DFT results

## HfSiTe4 in Cmc21, (110) facet, 7.6 Å thick
DFT-PBE results
calculated Eg^dir: 0.451 eV

## Al9Sr2Ba3 in R3m
DFT-PBEsol results
remark: doubtful: it includes the strain energy of another functional's geometry
heat of formation: -0.25 eV/atom

## Pt2Sn2Se5S3, nanosheet
GLLB-SC results
hole effective mass (harmonic mean over directions): 0.412 m_0

## Cd3Se2S in Imm2, (100) facet, 4.3 Å thick
DFT-PBE results
calculated band gap Eg: 1.93 eV

## InAl5As6 in Cm, (010) facet, 12.2 Å thick
DFT-HSE06 results
ionization potential: 5.71 eV

## IrRu in P-6m2, (11-20) facet, 9.6 Å thick
DFT-PBEsol results
electronic DOS in a window of about ±0.2 eV centered on the Fermi energy: 1.409 states/eV per atom

## Cd2SSe in R3m, (11-20) facet, 6.3 Å thick
DFT-PBEsol results
surface energy per unit area: 0.40 J m-2

## NiRuSi in P-62m, (10-10) facet, 17.3 Å thick
DFT (LDA) results
remark: doubtful: it includes the strain energy of another functional's geometry
surface energy per unit area: 2.64 J m-2

## Al3CuTi2 in Cm, (010) facet, 7.7 Å thick
DFT-PBE results
surface energy per unit area: 1.79 J m-2

## MoS3 in Imma, neutral Mo-on-S antisite (3-fold site), 32-atom cell, Mo-rich
PET-MAD-S 1.6 (machine-learned potential) results
defect formation enthalpy ΔHf: 0.61 eV

## GaInSSe in R3m
PBE+D3(BJ) results
volume per atom: 25.1 Å³/atom

## CdMgSe2 in P3m1, (11-20) facet, 4.3 Å thick
HSE06@PBE results
CBM depth below vacuum: 3.40 eV

## GePb2 in I-4m2, (100) facet, 9.3 Å thick
DFT-PBE results
mean distance to the closest neighbouring atom: 2.883 Å
vertical distance between the film's topmost and bottommost nuclei: 6.359 Å
shortest interatomic distance: 2.496 Å

## CuAl2-type RhZr2, (101) facet, 10.5 Å thick
DFT (LDA) results
electronic DOS in a window of about ±0.2 eV centered on the Fermi energy: 1.298 states/eV per atom

## In3Al2P3Sb2 in Cm
DFT-r2SCAN results
formation energy referenced to the Cm phases of In5P3Sb2 and Al5P3Sb2: 10.83 meV atom⁻¹

## Fe3Sn in P63/mmc, (0001) surface, 6.4 Å film
DFT-r2SCAN results
work function Φ: 4.56 eV

## Cd3S2Se in Cm, neutral Se vacancy (site 2 of 2), 36 atoms/cell
DFT-PBEsol results
mean outward relaxation of the nearest neighbours around the defect: -0.340 Å
maximum host-atom displacement: 0.702 Å

## Ga3P2As in Imm2, (010) facet, 11.7 Å thick
HSE06@PBE results
calculated band gap Eg: 1.55 eV

## SnSi in Pmma, (100) facet, hydrogen-terminated film, 8.6 Å thick
DFT-PBE results
electronic DOS in a window of about ±0.2 eV centered on the Fermi energy: 0.043 states/eV per atom
excess energy per unit surface area vs. the bulk and free H2 molecules: 0.227 J m-2

## calcite-type aluminum orthoborate, Zn incorporated on the Al sublattice, site fraction 1/8
DFT-r2SCAN results
calculated widest gap in the density of states around EF: 6.806 eV
calculated energy gap between occupied and unoccupied states: 0.000 eV

## corundum-type indium sulfide
DFT-PBEsol results
volume per atom: 21.9 Å³/atom
experiment: volume = 21.83 Å³/atom (diffraction)

## indium phosphide (InP) in Cmc21
DFT-PBE results
volume per atom: 26.3 Å³/atom
experiment: InP (F-43m): volume = 25.27 Å³/atom (diffraction)

## MoNiP in P-62m, neutral P-on-Mo antisite, 27-atom cell, from the pure elements
DFT-PBEsol results
defect formation enthalpy ΔHf: 2.19 eV

## Al2YN3 in Cmc21, (110) facet, 10.0 Å thick
HSE06@PBE results
CBM depth below vacuum: 1.49 eV

## Ga4In6P6Sb3As in Pm
PET-MAD-S 1.6 (machine-learned potential) results
polycrystalline shear modulus in the Voigt-Reuss-Hill approximation: 29.99 GPa
Hill-averaged Young's modulus: 76.92 GPa
frequency of the highest optical mode at Γ in the computed cell: 349.9 cm-1
formation energy referenced to the Cm phases of In3Ga2P3As2 and In3Ga2P3Sb2: -1.316 meV atom⁻¹

## Cd4S2SeTe in Cm, (010) facet, 10.7 Å thick
DFT-PBEsol results
ionization potential: 5.62 eV

## antifluorite K2O in Fm-3m, neutral O vacancy, 48-atom cell
DFT-PBE results
calculated widest gap in the density of states around EF: 1.179 eV
calculated energy gap between occupied and unoccupied states: 0.988 eV

## Mg3Hf3Tl2 in Amm2, neutral Mg-on-Tl antisite (site 1 of 2), 32-atom cell, from the pure elements
DFT-PBE results
remark: doubtful: it includes the strain energy of another functional's geometry
defect formation enthalpy ΔHf: 0.21 eV

## 6H-ZnS in P63mc, (10-10) surface, 10.8 Å film
DFT (LDA) results
mean distance to the closest neighbouring atom: 2.218 Å
vertical distance between the film's topmost and bottommost nuclei: 10.23 Å
shortest interatomic distance: 2.067 Å

## In2PAs, (11-20) slab, roughly 10 Å in thickness, a {110} face of the cubic parent, outermost indium substituted with antimony
PW91 results
electronic DOS in a window of about ±0.2 eV centered on the Fermi energy: 0.672 states/eV per atom

## MgCdPI in P3m1, neutral P-on-I antisite, under -1% of biaxial strain in the (0001) plane (on the ordered crystal's own axes), 36-atom cell
AM05 results
remark: doubtful
cell spin magnetic moment: 0.186 μ_B
highest spin moment of any atom: 0.010 μ_B

## ZrSiC2 in R3m, Nb incorporated on the Zr sublattice, site fraction 1/7
DFT-PBEsol results
calculated widest gap in the density of states around EF: 1.063 eV
calculated energy gap between occupied and unoccupied states: 0.000 eV